Computed values

Calculations on Al$_{4}$C$_{2}$Sn (space group R3m, No. 160) (under 8 GPa pressure) with PBE+D3(BJ) yield an a-axis length of 3.168 Å, a c lattice constant of 33.95 Å, a theoretical density of 4.231 g/cm³, an average distance from each atom to its closest neighbor of 2.098 Å, a shortest C–neighbor distance in the first coordination shell of 1.852 Å and a distance from C to its farthest first-shell neighbor of 2.099 Å.
With TPSS, we obtain for SnGe$_{2}$O$_{6}$ (space group C2, No. 5) ((010) plane strained biaxially by +1%) a calculated bandgap of 2.65 eV.
Calculations on Nb$_{2}$TiHf$_{3}$N$_{6}$ (space group P$\bar{3}$m1, No. 164) with LAK (remark: doubtful: it includes the strain energy of another functional's geometry) yield a formation energy per atom of -1.53 eV/atom.
With GGA-PBE, we obtain for PdAuBi8 (space group C222) (on the lattice of PdAuSn8) an average DOS within approximately ±0.2 eV of the Fermi level of 0.523 states/eV per atom.
With rigid-ion Morse (force field), we obtain for ZrFe$_{2}$SrO$_{6}$ (space group R32, No. 155) a volume of 11.4 Å³ per atom.
With PET-OMat-S (machine-learned potential), we obtain for ordered Sn$_{0.625}$Si$_{0.375}$ (space group P$\bar{4}$3m, No. 215) a volume of 30.0 Å³ per atom.
With LDA, we obtain for ZnPtNb$_{4}$ (space group C2/m, No. 12) a mean first-shell distance ⟨R⟩ for the Nb site of 2.951 Å.
Calculations on Co$_{12}$Mn$_{5}$Ca$_{2}$ (space group R$\bar{3}$m, No. 166) with GGA-PBE yield a magnetization M of 1.06 μB per atom.
Calculations on ordered Hf$_{0.5}$Ti$_{0.5}$O$_{2}$ (space group C2/m, No. 12) ((001) plane strained biaxially by +1.6%) with rev-vdW-DF2 (remark: doubtful) yield a directional harmonic mean hole mass ⟨1/m$_{h}$*⟩⁻¹ of 2.005 mₑ.
Experimentally, Ta2O5 (Amm2) has a band gap of 4.0 eV (powder, diffuse reflectance). With HSE06@PBE, we obtain for Ta$_{2}$O$_{5}$ (space group Pbam, No. 55) a calculated bandgap of 4.83 eV.
With MACE-MPA-0 (machine-learned potential), we obtain for LaTiAl2O6 (space group P-3m1) a formation energy per atom of -3.02 eV/atom.
Calculations on Ta5V5N12 (space group P321) with GGA-PBEsol yield a volume of 9.9 Å³ per atom.
Calculations on GaInY$_{2}$O$_{6}$ (space group P$\bar{6}$m2, No. 187) (under 1.5 GPa pressure) with GGA-PBE yield an a-axis length of 3.617 Å, a c lattice constant of 11.93 Å, a theoretical density of 5.630 g/cm³, an average distance from each atom to its closest neighbor of 2.076 Å, a shortest O–neighbor distance in the first coordination shell of 1.875 Å and a distance from O to its farthest first-shell neighbor of 2.314 Å.
With SevenNet-0 (machine-learned potential), we obtain for GaInTl$_{2}$Se$_{4}$ (space group I$\bar{4}$2m, No. 121) (ε_[001] = +3%, uniaxial) an E$_{strained}$ − E$_{unstrained}$ of 4.282 meV atom⁻¹ and a uniaxial tensile stress (negative in compression) of 1.601 GPa.
With mBJ, we obtain for PbLi$_{4}$Se$_{2}$I$_{2}$ (space group P4/mmm, No. 123) (+3.6% uniaxial deformation along [100], cell otherwise fixed) a calculated bandgap of 1.31 eV.
Calculations on NiFeP$_{2}$Br$_{2}$ (space group Pm, No. 6) (under 3 GPa pressure) with GGA-PBEsol yield an average DOS within approximately ±0.2 eV of the Fermi level of 0.531 states/eV per atom.
Calculations on NiCo$_{2}$Ru$_{3}$ (space group P4/mmm, No. 123) with r²SCAN yield an average DOS within approximately ±0.2 eV of the Fermi level of 1.093 states/eV per atom, a spin polarization near the Fermi level of 20.91 % and a maximum local spin moment of 2.128 Bohr magnetons.
Experiment gives WB4 (hexagonal hP10, P63/mmc) a bulk modulus of 262.5 GPa (single crystal, 295 K, single-crystal X-ray diffraction under pressure to 54 GPa). Calculations on WB$_{4}$ (space group Immm, No. 71) with MACE-MPA-0 (machine-learned potential) yield a B$_{0}$ of 263 GPa.
With GGA-PBEsol, we obtain for a two-dimensional structure of GeSSe (using the SnSSe cell parameters) (remark: doubtful) an electron affinity χ of 6.24 eV.
Calculations on Ba2SnTiO6 (space group P4/mmm) (at 8 GPa) with HSE yield a calculated bandgap of 4.13 eV.
With r²SCAN, we obtain for SnRh (space group P2$_{1}$3, No. 198) a calculated bandgap of 0.00 eV.
With CHGNet 0.3.0 (machine-learned potential), we obtain for SnGe$_{2}$Se$_{2}$Te (space group P3m1, No. 156) (ε_[11$\bar{2}$0] = +0.75%, uniaxial) (remark: doubtful: it relaxed to a cell whose proportions differ from the given one's by over 8%) an E$_{strained}$ − E$_{unstrained}$ of -16.26 meV atom⁻¹ and a uniaxial tensile stress (negative in compression) of 0.029 GPa.
In the lab, TiO2 (P42/mnm) shows a volume of 10.39 Å³/atom (300 K, diffraction). Calculations on TiO$_{2}$ (space group P4$_{2}$/nmc, No. 137) with PBEsol+U yield a volume of 9.7 Å³ per atom.
With GGA-PBEsol, we obtain for a two-dimensional structure of SnS (remark: without LO-TO splitting) a highest phonon wavenumber at q = 0 (without LO–TO splitting) of 298 cm^-1.